First-principles data

* KAg2PS4 [I-42m], +3% biaxial strain in the (100) plane, other dimensions held: PBEsol calculated band gap 1.12 eV [lab value: unstrained KAg2PS4 (I-42m): optical gap 2.92 eV (at an unstated temperature, from a Tauc plot)]
* Co3NiSi8 [C2/m]: PBE density of states within about 0.4 eV of the Fermi level 0.265 states/eV per atom